* Ag$_{2}$CuMo$_{2}$ in No. 107: SevenNet-0 (machine-learned potential) volume 15.2 A^3/atom
* ordered Si$_{0.5}$Ge$_{0.5}$ in No. 156: GGA-PBEsol volume 21.5 A^3/atom
* matlockite (ClFPb) in No. 129: r²SCAN volume 20.4 A^3/atom; vs measured: volume = 20.40 Å³/atom (diffraction)
* orthorhombic InO$_{4}$V: SevenNet-0 (machine-learned potential) volume 14.3 A^3/atom; vs measured: volume = 13.53 Å³/atom (diffraction)
* ordered Ti$_{0.5}$Zr$_{0.5}$O$_{2}$ in No. 65, at 5 GPa: rigid-ion Morse (force field) volume 11.4 A^3/atom
* BeMg3Hg3S7 in R3m: PET-OMat-S (machine-learned potential) volume 23.4 A^3/atom
* N$_{3}$Nb$_{2}$Ta in No. 12: r²SCAN volume 10.8 A^3/atom
* CrN$_{2}$W in No. 164, +1% uniaxial strain along [0001]: GGA-PBEsol (remark: doubtful) volume 9.0 A^3/atom
* H2SeO3 in P1, at 2 GPa: PET-MAD-S 1.6+D3(BJ) (machine-learned potential) volume 9.8 A^3/atom
* GeHfN$_{4}$Pb$_{2}$ in No. 8, +1% uniaxial strain along [100]: GGA-PBE volume 16.9 A^3/atom
* AlO$_{4}$Ta in No. 30: r²SCAN volume 10.1 A^3/atom; vs measured: AlO4Ta (C2/m): volume = 11.73 Å³/atom (diffraction)
* CoB in Pnma, at 10 GPa: r²SCAN volume 7.4 A^3/atom; vs measured: CoB (Pnma) at ambient pressure: volume = 7.86 Å³/atom (diffraction)
* AlAs$_{2}$In$_{2}$Sb in No. 119, -3% biaxial strain in the (001) plane: PET-OMat-S (machine-learned potential) volume 28.7 A^3/atom
* SnCdO2 in Cm, -1% biaxial strain in the (010) plane: rev-vdW-DF2 volume 15.4 A^3/atom
* SrMnTiSe4 in Imma, +3% biaxial strain in the (001) plane: PET-OMat-S (machine-learned potential) volume 27.2 A^3/atom
* ordered Ge$_{0.5}$Si$_{2.5}$N$_{4}$ in No. 6: PET-MAD-S 1.6 (machine-learned potential) volume 10.7 A^3/atom
* GaAlAs2 in P3m1, +3.6% biaxial strain in the (0001) plane: LAK volume 25.2 A^3/atom
* Pd2NiGe2Si in P-4m2, -3.6% biaxial strain in the (001) plane: SevenNet-l3i5 (machine-learned potential) (remark: doubtful: it relaxed to a cell whose proportions differ from the given one's by over 8%) volume 15.2 A^3/atom
* ordered W$_{0.75}$Mo$_{0.25}$S$_{0.5}$Se$_{1.5}$ in No. 156, +2.4% uniaxial strain along [11-20]: PBE+D3(BJ) volume 19.4 A^3/atom
* HfSe$_{8}$Sn$_{3}$ in No. 221, at 2 GPa: GGA-PBEsol volume 24.1 A^3/atom
* O$_{2}$RbSc in No. 194: r²SCAN volume 14.6 A^3/atom; vs measured: volume = 14.63 Å³/atom (diffraction)
* ClFNa$_{2}$ in No. 123: r²SCAN volume 17.8 A^3/atom
* CsCl-type AlFe: GGA-PBEsol volume 11.5 A^3/atom; vs measured: volume = 12.32 Å³/atom (diffraction)
* K2TaNbO6 in Pm: PET-MAD-S 1.6 (machine-learned potential) volume 12.9 A^3/atom